Calculated properties

- 3C-SiC, uniaxial [110] strain of +1.5%, laterally clamped: r²SCAN orientationally averaged effective hole mass (harmonic average) 0.456 m0 [expt.: unstrained SiC (3C, F-43m): hole mass 0.45 m_e]
- Pb3GaPO7 [P63mc]: r²SCAN (remark: doubtful: it includes the strain energy of another functional's geometry) formation energy per atom -1.74 eV/atom
- SnGe3Te4 [C2/m]: GGA-PBEsol atomic volume 26.9 A^3/atom
- open-framework Si (Si24) [Cmcm]: SCC-DFTB (tight binding) atomic volume 22.0 A^3/atom [expt.: Si (Fd-3m): volume 20.02 Å³/atom (diffraction)]
- Sn6Ni3Co3Mg [Cmm2], under biaxial strain of -1.6% in the (001) plane: GGA-PBE total magnetic moment per atom 0.09 μB per atom
- Hg2NBr [R3m], at 8 GPa: PBE+D3(BJ) atomic volume 21.2 A^3/atom
- Au [Fm-3m]: r²SCAN bulk modulus K 154 GPa [expt.: bulk modulus 167 GPa (fcc, 298 K)]
- W3GeSi5 [Cm], +1.5% uniaxial strain along [010]: r²SCAN atomic volume 13.9 A^3/atom
- Al5GaP6 [Cm], under biaxial strain of +1% in the (100) plane: PET-MAD-S 1.6 (machine-learned potential) strain energy per atom 1.617 meV/atom, mean in-plane normal stress in the tension-positive convention 1.228 GPa
- Cd3Mn2Te5 [R-3m], +2.25% uniaxial strain along [11-20], other dimensions held: GGA-PBEsol (remark: not the ground state) N(E) within ~0.2 eV of E_F 0.397 states/eV per atom, spin polarization P close to the Fermi level 17.48 %, maximum local spin moment 4.128 μB, strain energy per atom 3.262 meV/atom, longitudinal stress in uniaxial tension (+) or compression (−) 1.813 GPa
- IrWO4 [Cmmm], at 5 GPa: LDA atomic volume 10.5 A^3/atom
- BaSrTi2O6 [Amm2], +3.6% shear strain between [010] and [001]: GGA-PBE (remark: doubtful) orientationally averaged effective hole mass (harmonic average) 1.232 m0